Simulation summary

formula, space group, case, theory, remark, result, experiment
tetragonal Ba2FeO6Zr, I4/mmm, "neutral O monovacancy, 30-atom supercell", PBEsol, doubtful: the cell isn't fully relaxed, density of electronic states g(E) within roughly 0.4 eV on either side of the Fermi level 0.381 states/eV per atom; spin polarisation of the electronic states near the Fermi level -43.09 %; net spin magnetization integrated over the cell 10.43 μ_B; largest local spin magnetic moment μ_spin 2.896 μ_B, -
rhombohedral Ru3Ta, R-3m, "(0001) face, thickness t = 21.9 Å", PET-OMAD-S (machine-learned potential), -, specific surface energy 2.52 J m-2, -
trigonal In2OTi6, P-3m1, "(10-10) face, thickness t = 10.2 Å", LDA, -, E_vac − EF 4.33 eV, -
Mn2ZnC, R-3m, -, r2SCAN, doubtful, E_form -0.12 eV/atom, -
orthorhombic CaHfO3 (calcium hafnate), Imma, "neutral O monovacancy (3-fold site), 30-atom supercell", r2SCAN, -, average nearest-neighbor outward relaxation at the defect site 0.014 Å; maximum displacement of a host atom from its unrelaxed position 0.035 Å, -
orthorhombic GePtYb, Pnma, "(010) face, thickness t = 4.4 Å", r2SCAN+D3(BJ)-ATM, -, density of electronic states g(E) within roughly 0.2 eV on either side of the Fermi level 2.888 states/eV per atom, -
orthorhombic Al2Cu7Pd2Sn, Imm2, -, BEEF-vdW, doubtful: it includes the strain energy of another functional's geometry, ΔH_mix relative to Pd2Cu7Sn3 (Imm2) and Pd2Cu7Al3 (Imm2) 7.109 meV atom⁻¹, -
orthorhombic Co2N (dicobalt nitride), Pnnm, "(100) face, thickness t = 10.6 Å", LDA, -, E_vac − EF 4.82 eV, -
monoclinic Sb2Se2Te, C2/m, -, r2SCAN+D3(BJ), -, volume per atom 28.8 Å3/atom, Sb2Se2Te (R3m): volume 28.79 Å³/atom (diffraction)
tetragonal Ag8Rh, I4/mmm, "neutral Ag monovacancy (next to 11 Ag and 1 Rh), 27-atom supercell", PBEsol, -, density of electronic states g(E) within roughly 0.4 eV on either side of the Fermi level 0.499 states/eV per atom, -
GeTe, -, "Se substituting for Te in a sheet, 25% Se", HSE06, -, calculated largest Eg near the Fermi energy 2.453 eV; calculated occupied-unoccupied gap 2.453 eV, -
tetragonal Ni2PdSc, P4/mmm, -, BLYP, -, density of electronic states g(E) within roughly 0.4 eV on either side of the Fermi level 0.925 states/eV per atom; spin polarisation of the electronic states near the Fermi level -19.90 %; largest local spin magnetic moment μ_spin 0.180 μ_B, -
Ba4Au3Al, Pmm2, "neutral Ba vacancy (site 4 of 4), 32-atom cell", HSE06, -, density of electronic states g(E) within roughly 0.4 eV on either side of the Fermi level 0.606 states/eV per atom, -
L12 Pd3Ti, -, -, MS-B86bl, -, density of electronic states g(E) within roughly 0.4 eV on either side of the Fermi level 0.681 states/eV per atom, -
monoclinic Ca3Ga4Si2, C2/m, -, PET-MAD-S 1.6 (machine-learned potential), -, incompressibility 59 GPa, -
triclinic BaGa2Ni3, P-1, "(001) face, thickness t = 13.9 Å", vdW-DF, -, calculated band gap 0.00 eV, -
rhombohedral CuAlSe2 (copper aluminum diselenide), R3m, "(11-20) face, thickness t = 5.9 Å", r2SCAN, -, calculated band gap 0.26 eV, bulk CuAlSe2 (I-42d): band gap 2.67 eV (direct)
monoclinic CaCu4In8, C2/m, -, LDA, -, density of electronic states g(E) within roughly 0.4 eV on either side of the Fermi level 0.345 states/eV per atom, -
Sb4STe5, -, "neutral Te vacancy (site 5 of 5) in a sheet, 20-atom cell", PBEsol, -, thickness between the outermost atoms 7.387 Å; average nearest-neighbor outward relaxation at the defect site -0.084 Å; maximum displacement of a host atom from its unrelaxed position 0.215 Å, -
orthorhombic InNi2Sn, Pmm2, -, r2SCAN+SOC, -, density of electronic states g(E) within roughly 0.4 eV on either side of the Fermi level 0.483 states/eV per atom, -
MgSnIn4Se8, R3m, "neutral Mg-on-In antisite (4-fold site), 28-atom cell, from the pure elements", PBEsol, -, defect formation energy -1.56 eV, -
tetragonal Ir8Rh, I4/mmm, "(100) face, thickness t = 12.2 Å", HSE06, doubtful: it includes the strain energy of another functional's geometry, specific surface energy 3.41 J m-2, -
rhombohedral Al4C6Hf2Zr, R3m, "Si substitutional on C (site 2 of 6), 1 of 24 replaced", r2SCAN+SOC, -, density of electronic states g(E) within roughly 0.4 eV on either side of the Fermi level 0.123 states/eV per atom, -
tetragonal C3TiZr2, I4/mmm, "vanadium substitutional on Ti, 1 of 5 replaced", r2SCAN+SOC, -, density of electronic states g(E) within roughly 0.4 eV on either side of the Fermi level 0.182 states/eV per atom, -